Crystal & Symmetry & System & Method & Remark & Result & observed \\
\hline
Zr2Co12P7 & P-6 & Te substituting for P (site 1 of 3), 1 in 14 & r2SCAN meta-GGA & doubtful: the average over energy may be far from the value at the Fermi level itself, and can even change the other way & spin polarisation near the Fermi level 22.72 % & - \\
Hf3Ti2S2Se8 & P3m1 & neutral Ti vacancy (next to 6 Se), 45-atom cell & BEEF-vdW & - & calculated gap between filled and empty levels 0.033 eV & - \\
MgS & P63mc & (10-10) surface, 3.5 Å film & DFT-LDA & doubtful: it includes the strain energy of another functional's geometry & surface energy 0.92 J/m2 & - \\
K3AlO3 & C2/m & neutral O vacancy (3-fold site), 28-atom cell & r2SCAN meta-GGA & - & mean outward shift of the defect site's first shell of neighbours 0.002 Å; largest shift of a host atom 0.063 Å & - \\
Nb4V2CN5 & P3m1 & - & HSE06 hybrid DFT & - & density of states within about 0.4 eV of the Fermi level 0.223 states/eV per atom & - \\
A15 Mo3Sn & - & Ta_Sn, on 1 of 8 sublattice sites & HSE06 hybrid DFT & - & density of states within about 0.4 eV of the Fermi level 0.473 states/eV per atom & - \\
chalcopyrite zinc germanium diarsenide & - & Te_Ge, on 1 of 8 sublattice sites & r2SCAN meta-GGA & - & lattice constant a 5.710 Å; lattice constant c 11.38 Å; mean distance from the doped site to its 4 nearest neighbours 2.779 Å; change in volume per atom 2.856 % & - \\
In6Al7 & R-3m & Pb substituting for In (16-fold site), 1 in 24 & PET-MAD-S 1.6 (machine-learned potential) & - & substitution energy 0.10 eV & - \\
W2SiN & P2 & - & DFT (PBEsol) & - & volume 12.7 Å³/atom & - \\
rhombohedral CaZrP2 & #160 & - & r2SCAN+SOC & doubtful: it includes the strain energy of another functional's geometry & formation energy -1.39 eV/atom & - \\
Ag3AuSe2 & R32 & (10-10) surface, 6.3 Å film & DFT-LDA & doubtful: it includes the strain energy of another functional's geometry & surface energy 0.42 J/m2 & - \\
rhombohedral KGdS2 & #166 & - & SevenNet-0 (machine-learned potential) & - & formation energy -1.90 eV/atom & - \\
indium monoantimonide-IV & #63 & - & MS1 & - & density of states within about 0.4 eV of the Fermi level 0.371 states/eV per atom & - \\
hexagonal LaPt6Ga4 & #187 & neutral V_Pt (11-fold site), 33-atom cell, chemical potentials of the pure elements & PET-OMat-S (machine-learned potential) & - & formation energy 1.27 eV & - \\
monoclinic SrSb2 & #11 & - & r2SCAN+SOC & doubtful: the gap is so narrow that the bands may be crossed or inverted & calculated smallest direct gap 0.113 eV & - \\
Ag2ZnGeS4 & Pmn21 & Hg substituting for Zn, 1 in 4 & DFT (PBEsol) & - & substitution energy 1.20 eV & - \\
hexagonal Ta3VN4 & #187 & - & SevenNet-0+D3(BJ) (machine-learned potential) & without LO-TO splitting & highest zone-center phonon 604 cm-1 & - \\
RuBiO4 & P21/c & (001) surface, 11.0 Å film & HSE06 hybrid DFT & doubtful: it includes the strain energy of another functional's geometry & surface energy 0.43 J/m2 & - \\
triclinic MnGa2S3Te & #1 & neutral V_Ga (site 1 of 2), 35-atom cell, chemical potentials of the pure elements & HSE06 hybrid DFT & doubtful: it includes the strain energy of another functional's geometry & formation energy 3.59 eV & - \\
VW3CN3 & P3m1 & - & r2SCAN meta-GGA & - & formation energy -0.44 eV/atom & - \\
monoclinic ZrO2 & P21/c & Gd substituting for Zr, 1 in 8 & TM & - & calculated widest gap near the Fermi level 3.601 eV; calculated gap between filled and empty levels 0.000 eV & undoped ZrO2 (P21/c): band gap = 5.5 eV \\
rhombohedral LiOsF6 & #148 & - & HSE06 hybrid DFT & doubtful & calculated widest gap near the Fermi level 3.548 eV & - \\
Zr2VSe6 & C2/m & - & r2SCAN+D3(BJ) & - & volume 24.5 Å³/atom & - \\
tetragonal Rb3MgH5 & #140 & Au_Mg, on 1 of 4 sublattice sites & HSE06 hybrid DFT & - & calculated widest gap near the Fermi level 1.565 eV; calculated gap between filled and empty levels 0.962 eV; net spin moment of the cell 1 μB; largest spin moment on one atom 0.198 μB & - \\
monoclinic Hg2Zn3Se5 & #8 & Cd_Zn (site 1 of 3), on 1 of 9 sublattice sites & HISS & - & calculated widest gap near the Fermi level 1.077 eV; calculated gap between filled and empty levels 1.077 eV & - \\
orthorhombic WRuIr2O8 & #35 & neutral V_Ir (site 2 of 2), cell size N_atoms = 24 & DFT (PBEsol) & - & density of states within about 0.4 eV of the Fermi level 0.456 states/eV per atom & - \\
tetragonal Ca2AuCu3Ge4 & #115 & neutral V_Ca, 30-atom cell, chemical potentials of the pure elements & PET-OMat-S (machine-learned potential) & - & formation energy 3.13 eV & - \\
orthorhombic CdHgAsBr & #51 & nanosheet, number of layers: 1 & HSE06+D3 & - & calculated smallest direct gap 2.334 eV & - \\
(0001) rhombohedral ZrTi6Ge4 surface & #166 & film thickness 21.1 Å & WC & - & density of states within about 0.2 eV of the Fermi level 1.087 states/eV per atom & - \\
(001) tetragonal CsO4Br surface & #141 & film thickness 7.4 Å & BLYP & doubtful: it includes the strain energy of another functional's geometry & surface energy 0.03 J/m2 & - \\
tetragonal ZnTiN2 (zinc titanium nitride) & #122 & neutral F_i, 40-atom cell, chemical potentials of the pure elements & DFT-LDA & doubtful: it includes the strain energy of another functional's geometry & formation energy -0.43 eV & - \\
orthorhombic WSSe & #51 & nanosheet, 2-layer-thick film & rVV10 & - & cleavage energy 0.48 J/m2 & - \\